Computed values

Calculations on NbBiSn₂O₆ [No. 25] with MACE-MPA-0 (machine-learned potential) yield an energy of formation of -1.75 eV per atom.
With PET-MAD-S 1.6 (machine-learned potential), we obtain for La2I3Br3 [P-6] an elastic constant C44 of 22.29 GPa.
Calculations on Au₃In [No. 225] with WC yield a density of states within about 0.2 eV of the Fermi level of 0.283 states/eV per atom.
Calculations on Y6ScInN8 [C2/m] (+2% biaxial strain in the (001) plane, other dimensions held) with PBEsol yield a mean distance to the nearest neighbour of 2.398 Å, a shortest distance from Sc to its first shell of neighbours of 2.345 Å and a longest distance from Sc to its first shell of neighbours of 2.358 Å.
With PET-OMat-S+D3(BJ) (machine-learned potential), we obtain for Mg3ZnO4 [Pm-3m] a volume of 9.5 Å³ per atom.
Measurements on Bi2Se3 (R-3m) find a = 4.14, c = 28.59 Å and a density of 7.702 g/cm³ (293 K). Calculations on rhombohedral Bi₂Se₃ with PBE+D3(BJ) yield a lattice constant a of 4.146 Å, a lattice constant c of 28.42 Å, a density of 7.714 g/cm³ and a mean distance to the nearest neighbour of 2.906 Å.
Calculations on ZnCuO₂ [No. 156] with PBEsol yield a volume of 11.5 Å³ per atom.
Calculations on CdAg [No. 123] with r2SCAN (remark: doubtful: it relaxed to a cell whose proportions differ from the given one's by over 8%) yield a density of states within about 0.2 eV of the Fermi level of 0.246 states/eV per atom and a mean Fermi velocity of 15.11 10⁵ m/s.
With revPBE, we obtain for Sc₂GaH₉ [No. 164] a mean electron mass of 1.29 electron masses.
Calculations on MnFe3 [Pm-3m] (+1% biaxial strain in the (001) plane) with PBE (remark: doubtful) yield a volume of 10.6 Å³ per atom.
Experimentally, unstrained Al (Fm-3m) has a band gap of 0 eV (a metal, no gap). Calculations on Al [Fm-3m] (+1% biaxial strain in the (001) plane) with PBEsol+D3(BJ) yield a calculated band gap of 0.00 eV.
In the lab, Mn (I-43m) at ambient pressure shows a volume of 12.20 Å³/atom (diffraction). Calculations on Mn [No. 69] (at 15 GPa) with PET-OMat-S (machine-learned potential) yield a volume of 10.3 Å³ per atom.